| Crystal | Symmetry | experiment | Method | Remark | Result |
|---|---|---|---|---|---|
| Cu4BaAs2 | R-3m | - | r²SCAN+rVV10 | - | net magnetic moment μ 0.00 Bohr magnetons per atom |
| CuMnF4 | P21/c | - | PBE+U | - | largest site-resolved magnetic moment 4.23 μB; μ0M 0.58 T; lowest energy among non-FM spin configurations, referenced to FM -30 meV per magnetic atom |
| LuKP2S6 | Fdd2 | - | HSE | - | calculated band gap Eg 4.12 eV |
| Ru6ZrLuB | F-43m | - | r²SCAN | - | formation enthalpy -0.28 eV/atom |
| ThCrH8 | Amm2 | - | r²SCAN | - | lowest energy among non-FM spin configurations, referenced to FM 17 meV per magnetic atom |
| PdAuSb4 | P21/c | - | r²SCAN | - | net magnetic moment μ 0.00 Bohr magnetons per atom |
| Ti7F27 | P1 | - | r²SCAN+U | the magnetic order is undecided | largest site-resolved magnetic moment 0.70 μB; μ0M 0.02 T; lowest energy among non-FM spin configurations, referenced to FM 0.0 meV per magnetic atom |
| Nb2Mn2O9 | P1 | - | r²SCAN+U | - | net magnetic moment μ 0.00 Bohr magnetons per atom |
| V2ScB4 | Immm | - | r²SCAN | - | volume per atom 9.3 Å³/atom |
| NbMgO3F | Pc | - | r²SCAN | - | volume per atom 11.4 Å³/atom |
| CdMnS2 | R3m | - | HSE | - | volume per atom 23.9 Å³/atom |
| NaCaAu2 | Cmcm | - | GGA-PBE | - | volume per atom 23.9 Å³/atom |
| SnPbBa2O6 | Fm-3m | - | r²SCAN | - | volume per atom 14.9 Å³/atom |
| CuBaB2O5 | C2 | volume = 13.04 Å³/atom (diffraction) | GGA-PBE | - | volume per atom 13.7 Å³/atom |
| La3Sn | Pm-3m | - | GGA-PBE | - | crystallographic density Dx 6.92 g cm⁻³; formation energy with respect to competing phases -16 meV atom⁻¹; atomisation energy per atom 4.45 eV/atom; electronic density of states at the Fermi level N(EF) 1.46 per eV per atom |
| Sr3Ta5O15 | P4/mmm | - | r²SCAN | - | formation enthalpy -3.25 eV/atom |